Compound  Symmetry  Functional  V/N [Å³/atom]  experiment
ordered In0.5Al0.5Se  P-1  r2SCAN+rVV10  26.7  -
La4RuPt  C2/c  DFT (r2SCAN)  30.7  -
Ru3Ir  P63/mmc  DFT (r2SCAN)  13.7  -
Co(BrO4)2·6H2O  P-3m1  r2SCAN+rVV10  9.7  volume = 10.53 Å³/atom (296 K, diffraction)